Computed values

formula	space group	case	functional	remark	result	experimental value
beta′-AgMg	-	-	PBEsol+D3(BJ)	-	mean density of states in a window of roughly ±0.2 eV centred on E<sub>F</sub> 0.276 states/eV per atom; mean carrier speed at the Fermi energy 12.98 10⁵ m/s; Voigt–Reuss–Hill shear modulus 36.58 GPa; E<sub>Hill</sub> 95.89 GPa; elastic stiffness c11 103.8 GPa; elastic stiffness c12 74.61 GPa	C11 83.8 GPa (single crystal, 300 K, ultrasonic pulse-echo), C12 56 GPa (B2, single crystal, 298 K)
InAlN2	R3m	-	MS2	-	harmonic mean of the directional hole effective masses 0.348 mₑ	-
MoWS<sub>4</sub>	No. 187	-	PET-MAD-S 1.6+D3(BJ) (machine-learned potential)	-	lowest ω<sub>opt</sub>(Γ) (< 0 if imaginary) 32.20 1/cm	-
Al<sub>2</sub>PAs	No. 160	at 1.5 GPa	PBEsol	without LO-TO splitting	highest Γ-point phonon frequency 426 1/cm	-
Pd$_2$CeSi$_2$	I4/mmm	-2.4% biaxial strain parallel to (001), zero out-of-plane strain	PBEsol	-	mean nearest-neighbor separation 2.502 Å; shortest Si–X distance (X in the first shell) 2.291 Å; maximum first-shell Si–neighbour separation r<sub>max</sub> 2.428 Å	-
HgBr	No. 139	+1.6% uniaxial strain along [100], other dimensions held	rev-vdW-DF2	-	strain energy per atom 0.349 meV/atom; uniaxial tensile stress (negative in compression) 0.296 GPa	-
Ca<sub>5</sub>Ga<sub>2</sub>As<sub>6</sub>	No. 55	at 0.5 GPa	r2SCAN	-	lattice parameter a 11.36 Å; b lattice parameter 13.13 Å; cell length c 4.142 Å; density 4.244 g/cc; mean nearest-neighbor separation 2.681 Å; shortest Ga–X distance (X in the first shell) 2.468 Å	Ca5Ga2As6 (Pbam): a = 11.357, b = 13.224, c = 4.138 Å (diffraction, on the paper's own axes); Ca5Ga2As6 (orthorhombic, Pbam) at ambient pressure: density 4.11 g/cm³ (directly measured)
MgZnO<sub>2</sub>	No. 8	+2% biaxial strain in the (010) plane	PBEsol	-	CBM effective mass 0.26 mₑ	-
AgLi<sub>2</sub>CuS<sub>2</sub>	No. 187	-	PBEsol	-	average volume per atom 16 Å³ per atom	-
TiN	Fm-3m	on the lattice of HfN	PET-MAD-S 1.6 (machine-learned potential)	-	longitudinal sound speed in the polycrystalline material 7.360 km/s; aggregate shear-wave velocity V<sub>S</sub> 4.632 km/s; Debye temperature derived from elastic moduli 670.1 K	unstrained TiN (B1, Fm-3m): Debye temperature 636 K (calorimetric, computed per mole of metal atoms, not per mole of all atoms, low-temperature specific heat)
FeNiGe	No. 194	+0.8% biaxial strain in the (11-20) plane	MACE-MPA-0 (machine-learned potential)	-	strain energy per atom 1.068 meV/atom; average in-plane stress (tensile positive) 1.709 GPa	-
α-Ti	P63/mmc	+3% uniaxial strain along [11-20]	PBE	-	mean density of states in a window of roughly ±0.2 eV centred on E<sub>F</sub> 1.103 states/eV per atom; mean carrier speed at the Fermi energy 2.723 10⁵ m/s	-